First-principles data

- Co2Hf2SiGe3 (Amm2, No. 38): PET-OMat-S (machine-learned potential) shear modulus (Hill average) 37.65 GPa, Young's modulus (Hill average) 104.2 GPa, Poisson's ratio (Hill average) 0.383, longitudinal speed of sound in a polycrystal 4.558 km/s, transverse speed of sound in a polycrystal 1.983 km/s, elastic Debye temperature 266.7 K
- Hf3N4 (Pnma): MACE-MPA-0 (machine-learned potential) shear modulus (Hill average) 88.82 GPa, Young's modulus (Hill average) 230.1 GPa, Poisson's ratio (Hill average) 0.295, longitudinal speed of sound in a polycrystal 5.133 km/s, transverse speed of sound in a polycrystal 2.766 km/s, elastic Debye temperature 400.6 K
- ZrNiLa2O6 (R-3, No. 148): r2SCAN+rVV10 (remark: not the ground state) largest spin moment on one atom 1.682 μB
- As4SO7 (P-1, No. 2), constrained to the P4SO7 lattice: HSE06+D3 computed smallest direct gap 4.324 eV
- Al4IrRh3 (P4/mmm, No. 123), -2% (110) biaxial strain: CHGNet 0.3.0 (machine-learned potential) energy relative to the unstrained cell 8.659 meV/atom, mean in-plane stress, positive in tension -5.275 GPa
- Al8Cu (I4/mmm, No. 139): HSEsol density of states within about 0.2 eV of the Fermi level 0.283 states/eV per atom
- InCdAg6 (P4/mmm, No. 123): HSE06 formation energy -0.1 eV per atom
- AuNb8 (I4/mmm, No. 139), -1% (001) biaxial strain: PBEsol volume 17 Å³ per atom
- GeBiSbSe4 (Cm, No. 8): r2SCAN+rVV10 energy relative to the Pm order with 67% unlike pairs 2.346 meV/atom
- W3NbSSe7 (Cm, No. 8): r2SCAN+D3(BJ) volume 21 Å³ per atom
- W5Ta (C2/m, No. 12): PET-OMAD-S (machine-learned potential) volume 16 Å³ per atom
- Al3In4N7 (R3m, No. 160): CAM-B3LYP+SOC computed band gap 5.4 eV
- YPo (R-3m, No. 166): TM volume 31 Å³ per atom [measured: YPo (Fm-3m): volume 30.53 Å³/atom (diffraction)]
- Ga3InZn4La4 (Pm, No. 6): PBEsol formation energy -0.5 eV per atom
- C10H4N4S4 (P2_1/c, No. 14), at 4 gigapascals: rVV10 volume 11 Å³ per atom [measured: C10H4N4S4 (P21/c) at ambient pressure: volume 13.06 Å³/atom (291 K, diffraction)]
- Ti2Ni3Cu3 (R32): HSE06 (remark: doubtful: it includes the strain energy of another functional's geometry) formation energy -0.2 eV per atom